Simulation summary

formula	symmetry	system	functional	remark	result	experiment
Cu₂HgS₂SeSiTe	No. 8	-1.5% strain along [100], no Poisson relaxation	DFT-r2SCAN	without LO-TO splitting	highest phonon wavenumber at q = 0 (without LO–TO splitting) 464 cm^-1	-
Ca2CdSe3	Immm	-	DFT-PBEsol	-	modulus of rigidity (Hill average) 12.06 GPa; modulus of elasticity (Hill average) 33.33 GPa; ν_VRH 0.381; aggregate compressional wave velocity VP 3.702 km/s; polycrystalline transverse sound velocity 1.621 km/s	-
CN₃Ta₄	No. 10	-	DFT-r2SCAN	-	ρ(300 K) 26 μΩ·cm	-
Cd₂K₂OSe₂	No. 12	+3% (010) biaxial strain	DFT (LDA)	-	energy relative to the unstrained structure 7.462 meV per atom; mean in-plane stress σ∥ (positive = tensile) 1.625 GPa	-
Cl₂ORb₄	No. 139	-	DFT (LDA)	-	formation energy from the elements -1.8 eV atom⁻¹	-
AlAsGaSb	No. 25	at p = 3 GPa	r2SCAN50	-	calculated electronic band gap 3.0 eV	-
Al₅Co₄InNi₂	No. 139	-	AM05	doubtful: it includes the strain energy of another functional's geometry	formation energy from the elements -0.5 eV atom⁻¹	-
AuRh₅	No. 123	in the Pt₅Au lattice	DFT-HSE06	-	mean density of states in a window of roughly ±0.2 eV centred on EF 1.008 states/eV per atom	-
GeO2	P21/c	-	DFT-PBEsol	-	static k value 6	GeO2 (P42/mnm): static permittivity 14.5 (single crystal, in the basal plane, infrared reflectance)
Mg2SnGeAs3P	P1	-	DFT-r2SCAN	-	formation energy from the elements -0.4 eV atom⁻¹	-
AgCd₂Fe	No. 123	-	DFT-r2SCAN	-	single-crystal elastic constant C12 38.68 GPa; single-crystal elastic constant C13 79.40 GPa; single-crystal elastic constant C33 110.0 GPa; single-crystal elastic constant C44 14.96 GPa; largest atomic spin magnetic moment 3.023 μ_B; ν_VRH 0.407	-
Pt₂Ta	No. 63	+1.5% [100] uniaxial strain	DFT-PBEsol	-	mean density of states in a window of roughly ±0.2 eV centred on EF 0.455 states/eV per atom; energy relative to the unstrained structure 4.078 meV per atom; uniaxial stress (+ tensile, − compressive) 5.301 GPa	-
Ba₃CaH₄N₄	No. 107	-	TASK	-	conduction-band effective mass 0.50 m0	-
MnIr2	Cmmm	+1.2% uniaxial strain along [010]	DFT-r2SCAN	without LO-TO splitting	highest phonon wavenumber at q = 0 (without LO–TO splitting) 252 cm^-1	-
HgInY₃Zn	No. 139	-	DFT-HSE06	-	mean density of states in a window of roughly ±0.4 eV centred on EF 0.561 states/eV per atom; largest normal-mode wavenumber at the simulation cell's Brillouin-zone center 173.2 cm^-1	-
Ba2In2O5	P4/mmm	-	AM05	-	min. optical phonon freq. at Γ (imag. as negative) 25.01 cm^-1	-
ZnHg5S2Te4	P3m1	-	DFT-r2SCAN	-	volume 31 Å³/atom	-
Ba₂N₂Ru	No. 139	-	DFT-PBEsol	without LO-TO splitting	highest phonon wavenumber at q = 0 (without LO–TO splitting) 836 cm^-1	-
In₂LaO₆Sc	No. 148	-0.8% [112̄0] uniaxial strain	PBEsol0	-	calculated electronic band gap 5.0 eV	-
BiCoK₃MgO₆	No. 5	-	SevenNet-l3i5 (machine-learned potential)	-	modulus of rigidity (Hill average) 40.93 GPa; modulus of elasticity (Hill average) 104.4 GPa; largest normal-mode wavenumber at the simulation cell's Brillouin-zone center 491.3 cm^-1; energy of mixing ΔE_mix (reference states: K₃Mg₂BiO₆ and K₃Co₂BiO₆, both in space group C2/m) 1.580 meV per atom; ν_VRH 0.275; aggregate compressional wave velocity VP 5.192 km/s	-
Al₄Pd₂Zn	No. 65	-	PET-OMat-S (machine-learned potential)	-	volume 16 Å³/atom	-
SnGeS4	P21	-	DFT-PBEsol	-	largest normal-mode wavenumber at the simulation cell's Brillouin-zone center 404.7 cm^-1; energy of mixing ΔE_mix (reference states: SnS₂ and GeS₂, both in space group P21) -15.61 meV per atom	-
Cl₆Cs₂Si	No. 225	-	PET-MAD-S 1.6 (machine-learned potential)	-	modulus of rigidity (Hill average) 6.90 GPa; modulus of elasticity (Hill average) 17.30 GPa; single-crystal elastic constant C11 18.27 GPa; single-crystal elastic constant C12 8.40 GPa; single-crystal elastic constant C44 8.64 GPa; ν_VRH 0.253	-
F₆HfHg	No. 148	-	DFT-r2SCAN	doubtful: it relaxed to a cell whose proportions differ from the given one's by over 8%	min. optical phonon freq. at Γ (imag. as negative) 76.07 cm^-1	-
Co2Si	Fm-3m	+2% biaxial strain in the (001) plane, other dimensions held	DFT-HSE06	-	mean density of states in a window of roughly ±0.2 eV centred on EF 0.531 states/eV per atom; spin polarization around the Fermi energy -69.47 %; largest atomic spin magnetic moment 0.797 μ_B; energy relative to the unstrained structure 11.94 meV per atom; mean in-plane stress σ∥ (positive = tensile) 7.508 GPa	-
Mo₄NbRu	No. 35	-	optB88-vdW	-	mean density of states in a window of roughly ±0.2 eV centred on EF 0.992 states/eV per atom; spin polarization around the Fermi energy -5.12 %; largest atomic spin magnetic moment 0.383 μ_B	-
Ca₃N₂	No. 12	-	DFT-HSE06	-	calculated smallest valence-to-conduction band gap at the same k-point 2.436 eV	Ca3N2 (α, anti-bixbyite, Ia-3): band gap 1.55 eV
AlInGa2As3Sb	Amm2	-	DFT-r2SCAN	-	mean interatomic distance between aluminum and its 4 nearest neighbouring atoms 2.538 Å	-
HfZrO4	Pc	+1% biaxial strain in the (001) plane, other dimensions held	DFT-PBEsol	without LO-TO splitting	highest phonon wavenumber at q = 0 (without LO–TO splitting) 703 cm^-1	-
Ag₂Ga₂Sr	No. 139	-	DFT-r2SCAN	-	calculated density 6.722 g/cm3; mean nearest-neighbour (NN) spacing 2.749 Å; cell length a 4.666 Å; lattice parameter c 10.05 Å; ⟨d⟩ from the Sr site to its 16 NNs 3.479 Å	-
Ga₂SbSe₃Te	No. 8	-	DFT-HSE06	-	formation energy from the elements -0.4 eV atom⁻¹	-
NaRa2O6I	Fm-3m	-	PET-MAD-S 1.6 (machine-learned potential)	-	bulk modulus B0 72 GPa	-